Computed values

| formula | system | theory | remark | result | measured |
|---|---|---|---|---|---|
| Cd2AsBr | free-standing 2D crystal, in-plane uniaxial ε = +2.4%, ⊥ shortest lattice translation | PBE | doubtful: the k-mesh, or the interpolation on it, may be too coarse | energy relative to the unstrained structure 1.213 meV per atom; 2D uniaxial stress σ (positive in tension) 0.568 N/m | - |
| CdI2-type FeI2 | +2% biaxial strain parallel to (0001) | rev-vdW-DF2 | - | D(E) averaged from about 0.4 eV below to about 0.4 eV above E_F 1.024 states/eV per atom; maximum atom-resolved spin moment 3.352 μB; energy relative to the unstrained structure 4.978 meV per atom; average in-plane stress (σ_xx + σ_yy)/2 (tensile > 0) 1.244 GPa | unstrained FeI2 (P-3m1): ordered moment 3.7 μB (for Fe) |